First-principles data

crystal & symmetry & system & theory & result & expt. \\
\hline
Hg2BeTe3 & Cc & - & r2SCAN+rVV10 & formation energy -0.24 eV atom⁻¹ & - \\
CaAg₂ & Imma, no. 74 & - & anisotropic Eliashberg theory in r2SCAN & r2SCAN superconducting critical temperature from the anisotropic Eliashberg equations with any spin–orbit coupling (SOC) correction applied 0.0 K & - \\
sodium zinc orthosilicate & Pc, no. 7 & - & DD-r2SCANH with spin-orbit coupling & calculated bandgap 7.42 eV & - \\
GdHI₂ & P6₃/mmc, no. 194 & - & r2SCAN+rVV10 & V/N 27.2 Å³/atom & - \\
scandium sesquioxide & R3̄c, no. 167 & - & DFT-HSE06 & formation energy -3.70 eV atom⁻¹ & Sc2O3 (Ia-3): formation enthalpy = -1905 kJ/mol \\
CuGa₃As₂Te₂ & C2, no. 5 & (101) facet & DFT-r2SCAN & surface energy per unit area 0.47 J/m² & - \\
Ca₄RhAu & C2/c, no. 15 & - & DFT-r2SCAN & principal plasma energy ratio ħω_p,mid/ħω_p,max 0.82; total solar absorptance of a smooth, flat surface 39 %; light transmittance τv of a layer of thickness 10 nm under daylight illumination 42 %; Q_LSP (−ε′/ε″) at 633 nm 0.64; R at 633 nm 60 %; reflectivity difference ΔR between polarisations at λ = 633 nm 9 points & - \\
FeCoB₃ & Cmcm, no. 63 & - & DFT-r2SCAN & highest magnetic moment on any atom 2.57 μB; μ0M 0.88 T; unsigned degree of spin polarisation at EF 13 %; min(E_non-FM) − EFM 22 meV per magnetic atom & - \\
Cu₂CdGeTeS₃ & Cm, no. 8 & - & HSE06, on the structure from r2SCAN & high-frequency dielectric constant (HSE06) 7.68 & - \\
MgSn2As2 & Cmc21 & (130) surface & r2SCAN+rVV10 & surface energy per unit area 0.59 J/m² & - \\
BaSrO₂ & R3̄m, no. 166 & - & DFT-r2SCAN & κL along a at room temperature (BTE, r2SCAN) 3.91 W/(m·K); κ_lat,b (300 K, BTE, r2SCAN) 3.91 W/(m·K); c-axis lattice thermal conductivity at room temperature from the Boltzmann transport equation with r2SCAN 3.96 W/(m·K); mean free path above which phonons carry half of the heat at room temperature (Boltzmann transport, r²SCAN) 13.7 nm; mean κ_lat at room temperature with no phonon–isotope scattering (r2SCAN phonon BTE) 3.94 W/(m·K); fractional four-phonon contribution to the inverse lifetime of heat-carrying phonons at room temperature from Boltzmann transport theory at the r2SCAN level 12.3 % & - \\
KMgP & P4/nmm & - & DFT-r2SCAN & G 22 GPa; E-modulus 54 GPa & - \\
Ag2MgSnS4 & P-42m & - & DFT-r2SCAN & calculated lowest direct bandgap 0.94 eV & - \\
Y3Te2 & R-3m & - & r2SCAN, from the Fermi surface & average plasma frequency ωp 1.91 eV & - \\
CrFe₂As₆ & P2/m, no. 10 & - & DFT-r2SCAN & r²SCAN fraction of the positive part of CTE(300 K) compensated by modes with γi < 0 0.00 %; orientationally averaged coefficient of linear thermal expansion αL at room temperature from fully quasiharmonic r²SCAN calculations 11.7 ppm/°C & - \\
Zn5Se4S & R3m & - & r2SCAN+rVV10 & V/N 21.8 Å³/atom & - \\
lithium nickel phosphate & Cmcm, no. 63 & - & r2SCAN+DMFT at 600 K with no U on the anions, paramagnetic, at long wavelengths & long-wavelength refractive index from DMFT 1.72 & LiNiPO4 (Pnma): refractive index = 1.698 (single crystal, at 632.8 nm, least principal value, Brewster angle) \\
scheelite-type silver(I) perrhenate & - & - & DFT-r2SCAN & high-frequency dielectric constant ε∞ (r2SCAN) 4.53 & - \\
Zr₆ON₂ & Pnnm, no. 58 & - & DFT-r2SCAN & ρ(300 K) 141.0 micro-ohm cm & - \\
Gd4Al4O11 & Pm & - & r2SCAN+rVV10, for one domain at 0 K & magnitude of the longitudinal piezoelectric coefficient d33 along c 0.1 pC/N & - \\
LuAuO2 & P63/mmc & - & DFT-r2SCAN & LTC in the direction of easiest heat flow at room temperature from the phonon Boltzmann equation at the r2SCAN level 10.46 W/(m·K); r2SCAN isotope effect P = (κ_pure − κ_nat)/κ_nat on the lattice thermal conductivity at room temperature 0.15 % & - \\
CsRb2Ho(PO4)2 & P-3m1 & - & DFT-r2SCAN & formation energy -2.82 eV atom⁻¹ & - \\
MgMnCr₄O₈ & F4̄3m, no. 216 & - & HSE06, on the structure from r2SCAN+U, of the electrons alone, at long wavelengths & linear birefringence 0.000; optical index n 2.056 & - \\
Zn₅OSe₄ & I4̄m2, no. 119 & - & Boltzmann equation in r2SCAN & relative coherence contribution to the lattice thermal conductivity at room temperature (BTE, r2SCAN) 3.61 %; lattice thermal conductivity anisotropy κ_max/κ_min at room temperature (r2SCAN) 1.52; minimum over directions of the r2SCAN lattice thermal conductivity (LTC) at room temperature 4.46 W/(m·K); mean fractional phonon linewidth ⟨Γ/ω⟩ at room temperature from r²SCAN 2.5 %; average κL at room temperature (BTE, r2SCAN) 6.00 W/(m·K) & - \\